cotunnite hafnia (No. 62)
functional: rSCAN
electron effective mass m*: 0.89 m₀

HfSO₅ (No. 62)
functional: SevenNet-0 (machine-learned potential)
K0: 114 GPa

Ga₂AlN₃ (No. 156)
functional: DFT (PBEsol)
calculated energy band gap: 2.2 eV
experiment: Ga2AlN3 (alloy, P63mc): band gap 4.09 eV (film, photoluminescence peak)

AgBiTa2O7 (P4/mmm)
functional: MACE-MPA-0+D3(BJ) (machine-learned potential)
elastic tensor component C11: 186.8 GPa
elastic tensor component C12: -22.25 GPa
elastic tensor component C13: 30.49 GPa
elastic tensor component C33: 96.50 GPa
elastic tensor component C44: -406.8 GPa

K3PS2Se2 (Fmm2)
functional: DFT (PBE)
remark: without LO-TO splitting
highest Γ-point phonon frequency: 527 cm⁻¹

GaAlP₂ (No. 115), under uniaxial strain of -0.75% in the [100] direction
functional: DFT (PBE)
softest optical mode frequency at q = 0 (negative if unstable): 122.2 cm⁻¹

Mo₂As₂O (No. 166), +3% axial strain along [0001] at fixed cross-section
functional: DFT (PBE)
near-Fermi-level density of states (DOS, window half-width ≈ 0.2 eV): 0.816 states/eV per atom

WNbS₄ (No. 187)
functional: DFT (PBE)
remark: doubtful: it includes the strain energy of another functional's geometry
E_form: -0.9 eV per atom

BiSbTe3, sheet
functional: DFT (PBE)
calculated direct band gap: 1.043 eV

TaNbC₂ (No. 174), biaxial ε∥ = +2.4%, (0001) plane
functional: DFT (PBEsol)
near-Fermi-level density of states (DOS, window half-width ≈ 0.4 eV): 0.560 states/eV per atom
energy relative to the unstrained structure: 14.26 meV atom⁻¹
⟨σ∥⟩ (tension positive): 7.735 GPa

SrHf5 (P2/m), +2.25% uniaxial strain along [010]
functional: DFT-LDA
near-Fermi-level density of states (DOS, window half-width ≈ 0.2 eV): 1.273 states/eV per atom

SrHfTa₂O₈ (No. 8)
functional: DFT (PBEsol)
minimum first-shell coordination distance d_min of O: 1.844 angstrom
first-shell O bond distance (max.): 2.117 angstrom

GaAlSb2 (P-4m2)
functional: DFT (PBEsol)
remark: without LO-TO splitting
highest Γ-point phonon frequency: 325 cm⁻¹

Ir₅B₄ (No. 194), (0001) biaxial strain, ε∥ = +3%, ε⊥ = 0
functional: DFT (PBEsol)
mean nearest-neighbour distance: 2.180 angstrom
minimum first-shell coordination distance d_min of B: 2.109 angstrom
first-shell B bond distance (max.): 2.507 angstrom

SnSe (tin monoselenide), 2D sheet, biaxial in-plane strain ε = +1.2%
functional: DFT-LDA
conduction band minimum below the vacuum level: 3.8 eV

CdSiO3 (C2/m), at 6 GPa
functional: r2SCAN meta-GGA
calculated energy band gap: 2.2 eV
experiment: CdSiO3 (P21/c) at ambient pressure: band gap 5.1 eV (powder, 10 K, synchrotron UV-VUV luminescence excitation edge)

InNbO₄ (indium niobate) (No. 14)
functional: SevenNet-0 (machine-learned potential)
E_form: -2.1 eV per atom

ZnSnCl₆, 2D sheet, at the lattice parameters of ZnGeCl₆
functional: r2SCAN meta-GGA
ionisation energy: 8.1 eV

TaNb3 (Fm-3m), +1% biaxial strain in the (001) plane
functional: DFT-LDA
near-Fermi-level density of states (DOS, window half-width ≈ 0.2 eV): 1.469 states/eV per atom
mean Fermi velocity ⟨vF⟩: 5.277 10⁵ m/s

Te₂MoO₉ (No. 164)
functional: DFT (PBEsol)
calculated energy band gap: 0.0 eV

L10 PtPd, biaxial ε∥ = -1%, (001) plane
functional: DFT (PBEsol)
softest optical mode frequency at q = 0 (negative if unstable): 146.9 cm⁻¹

Fe₂IrNi₂ (No. 166)
functional: MACE-MPA-0 (machine-learned potential)
remark: not the ground state; without LO-TO splitting
highest Γ-point phonon frequency: 253 cm⁻¹

Os2BSb (P21), on the lattice of Fe2BSb
functional: DFT (PBE)
near-Fermi-level density of states (DOS, window half-width ≈ 0.2 eV): 0.566 states/eV per atom

Cu₂ScGaO₄ (No. 44)
functional: SevenNet-0 (machine-learned potential)
average volume per atom: 12 A^3/atom

FeGa₂ (No. 123)
functional: DFT (PBE)
calculated energy band gap: 0.0 eV

IrPtCo₂Cu₂ (No. 156), under uniaxial strain of +0.5% in the [0001] direction
functional: DFT (PBEsol)
average volume per atom: 12 A^3/atom

Sn₂SSeTe₂ (No. 156)
functional: DFT-LDA
near-Fermi-level density of states (DOS, window half-width ≈ 0.2 eV): 0.564 states/eV per atom

B2 NiMn (Pm-3m), +2% biaxial strain in the (001) plane
functional: MEAM (force field)
remark: without LO-TO splitting
highest Γ-point phonon frequency: 315 cm⁻¹

CaMnFeP2 (I-4m2), -2% biaxial strain in the (001) plane
functional: PET-OMat-S (machine-learned potential)
energy relative to the unstrained structure: 10.24 meV atom⁻¹
⟨σ∥⟩ (tension positive): -5.355 GPa

quartz (silica) (No. 154), under an applied pressure of 10 GPa
functional: PBE+D3(BJ)
electron effective mass m*: 0.47 m₀
experiment: SiO2 (amorphous): electron mass 0.5 m_e (film, tunnelling effective mass, thermally grown thin oxide, Fowler-Nordheim tunnelling)

LiTl₂NiF₆ (No. 225)
functional: r2SCAN meta-GGA
maximum site-projected spin moment: 1.880 Bohr magnetons

Mg₃ZnO₄ (No. 123), under uniaxial strain of -1.2% in the [001] direction
functional: vdW-DF-cx
calculated energy band gap: 2.7 eV